{"formula": "VFeTe2", "sg": "P-3m1", "xc": "DFT (r2SCAN)", "atomic volume [Å^3/atom]": 22}
{"formula": "Mo2Nb3Ti4", "sg": "P-1", "xc": "DFT (r2SCAN)", "atomic volume [Å^3/atom]": 17}
{"formula": "InZnAgTe3", "sg": "I-42d", "xc": "hybrid DFT (HSE06)", "atomic volume [Å^3/atom]": 32}
{"formula": "Al5La3O12", "sg": "Ia-3d", "xc": "DFT (r2SCAN)", "atomic volume [Å^3/atom]": 12}
{"formula": "VAl31O48", "sg": "R3", "xc": "DFT (r2SCAN)", "atomic volume [Å^3/atom]": 9}
{"formula": "GaAg", "sg": "Pmmn", "xc": "r2SCAN+rVV10", "atomic volume [Å^3/atom]": 17, "observed": "GaAg (Pm-3m): volume = 15.94 Å³/atom (diffraction)"}
{"formula": "MgZn3Se4", "sg": "Pmn21", "xc": "r2SCAN+rVV10", "atomic volume [Å^3/atom]": 23}
{"formula": "Hf2CoN2", "sg": "I4/mmm", "xc": "DFT (r2SCAN)", "atomic volume [Å^3/atom]": 12}
{"formula": "SnSr2O4", "sg": "Pbam", "xc": "DFT (r2SCAN)", "atomic volume [Å^3/atom]": 15}
{"formula": "InHf3N2", "sg": "P63/mmc", "xc": "DFT (r2SCAN)", "atomic volume [Å^3/atom]": 15}
{"formula": "GaSi64", "sg": "P-43m", "xc": "DFT (r2SCAN)", "atomic volume [Å^3/atom]": 20}
{"formula": "α-PbO2-type MnF2", "xc": "r2SCAN+U", "atomic volume [Å^3/atom]": 13, "observed": "MnF2 (P42/mnm): volume = 13.10 Å³/atom (diffraction)"}
{"formula": "SmCuAsO", "sg": "P4/nmm", "xc": "hybrid DFT (HSE06)", "atomic volume [Å^3/atom]": 17}
{"formula": "Ga7ScAg16B8Se32", "sg": "I-4", "xc": "hybrid DFT (HSE06)", "atomic volume [Å^3/atom]": 22}
{"formula": "AlCu2Pr", "sg": "Cmcm", "xc": "DFT (r2SCAN)", "atomic volume [Å^3/atom]": 19}
{"formula": "CuZr5Sb3", "sg": "P6_3/mcm", "xc": "DFT (r2SCAN)", "atomic volume [Å^3/atom]": 21}
{"formula": "Nb6PbTe8", "sg": "P-3", "xc": "r2SCAN+rVV10", "atomic volume [Å^3/atom]": 24}
{"formula": "CoIr3", "sg": "P4/mmm", "xc": "DFT (r2SCAN)", "atomic volume [Å^3/atom]": 13}
{"formula": "BaB4S7", "sg": "Pmn21", "xc": "r2SCAN+rVV10", "atomic volume [Å^3/atom]": 16}
{"formula": "ordered Zr0.9375Ti0.0625O2", "sg": "P1", "xc": "r2SCAN0", "atomic volume [Å^3/atom]": 11}
{"formula": "Nb3VO8", "sg": "Cm", "xc": "r2SCAN+U", "atomic volume [Å^3/atom]": 13}
{"formula": "hexagonal InFeO3", "xc": "HSEsol", "atomic volume [Å^3/atom]": 11, "observed": "volume = 11.67 Å³/atom (296 K, diffraction)"}
{"formula": "ordered HgSe0.25S0.75", "sg": "C2", "xc": "DFT (r2SCAN)", "atomic volume [Å^3/atom]": 26}
{"formula": "TiTl2Ge3O9", "sg": "P6_3/m", "xc": "hybrid DFT (HSE06)", "atomic volume [Å^3/atom]": 15, "observed": "volume = 14.48 Å³/atom (diffraction)"}
{"formula": "FeTi7F24", "sg": "P-1", "xc": "r2SCAN+U", "atomic volume [Å^3/atom]": 14}
{"formula": "CaGa2O7B2", "sg": "R32", "xc": "hybrid DFT (HSE06)", "atomic volume [Å^3/atom]": 14}
{"formula": "cubic SnNi2U", "xc": "DFT (r2SCAN)", "atomic volume [Å^3/atom]": 17, "observed": "volume = 17.05 Å³/atom (diffraction)"}
{"formula": "TbNi6Si4", "sg": "P-6m2", "xc": "DFT (r2SCAN)", "atomic volume [Å^3/atom]": 12}
{"formula": "PbCaTeO6", "sg": "P312", "xc": "r2SCAN+rVV10", "atomic volume [Å^3/atom]": 14}
{"formula": "NiCaAs", "sg": "I4_1md", "xc": "DFT (r2SCAN)", "atomic volume [Å^3/atom]": 19}
{"formula": "Ru4LaB4", "sg": "P4_2/n", "xc": "DFT (r2SCAN)", "atomic volume [Å^3/atom]": 13, "observed": "volume = 12.68 Å³/atom (diffraction)"}
{"formula": "TiGeSi", "sg": "Cmcm", "xc": "DFT (r2SCAN)", "atomic volume [Å^3/atom]": 15}